Crystal; Space group; System; Theory; Remark; Result; experiment
CdZnW2O8; P2; +1.2% uniaxial strain along [100]; PBE; doubtful; harmonic mean of the directional hole effective masses 2.518 mₑ; -
SnSe; F-43m; -; LDA; -; ΔE relative to Pnma 360.1 meV per atom; -
Mg2CdZn5O8; Cm; -; LDA; -; mean atomic volume 12 Å³/atom; -
HgIn2Te4; Fmm2; -; PET-OMat-S (machine-learned potential); -; mean atomic volume 37 Å³/atom; HgIn2Te4 (I-4): volume = 33.81 Å³/atom (diffraction)